First-principles data

Crystal	Space group	Theory	Remark	Formation energy [eV/atom]	expt.
Cd-Ga compound CdGa$_{2}$	#139	RPA@r2SCAN	-	0.09	-
Mg-Pd-Au-Zn compound Mg$_{2}$PdAu$_{3}$Zn$_{10}$	#8	r²SCAN	-	-0.24	-
copper zinc tin sulfide (Cu$_{2}$ZnSnS$_{4}$)	#26	SCAN+rVV10	doubtful: it includes the strain energy of another functional's geometry	-0.54	Cu2ZnSnS4 (I-4): formation enthalpy = -468 kJ/mol (at 298 K, by reaction calorimetry from simple sulphides)
MgNa$_{2}$SiSe$_{4}$	#121	mBEEF	-	-1.02	-
Ge4Sn2S3Te3	P3m1	GGA-PBEsol	-	-0.20	-
ZnMn2GeO6	R3	r²SCAN	-	-1.94	-
ordered Cd$_{0.8}$Hg$_{0.2}$O	#12	AM05	doubtful: it includes the strain energy of another functional's geometry	-1.09	-
ordered Hf$_{0.5}$Ti$_{0.5}$Cl$_{3}$	#225	GGA-PBEsol	-	-1.63	-
Nb$_{2}$SiC	#194	PET-MAD-S 1.6 (machine-learned potential)	-	-0.63	-
IrGe	Pnma	GGA-PBEsol	-	-0.34	formation enthalpy = -66.21 kJ/mol (direct synthesis calorimetry)
Ti-Pt-Ni-Ga compound TiPtNiGa	#216	HSE	doubtful: it includes the strain energy of another functional's geometry	-0.78	-
MgAs2O6	P-421m	SevenNet-0 (machine-learned potential)	-	-1.48	-
CsBrF$_{2}$	#166	RPA@r2SCAN	-	-1.86	-
Sr-Pd-Cd compound Sr$_{2}$PdCd	#123	HSE	-	-0.47	-
Ti-Nb-Ru-Co compound TiNbRu$_{2}$Co$_{2}$	#44	OFR2	doubtful: it includes the strain energy of another functional's geometry	-0.17	-
magnesium gallate (MgGa$_{2}$O$_{4}$)	#64	LAK	doubtful: it includes the strain energy of another functional's geometry	-2.40	-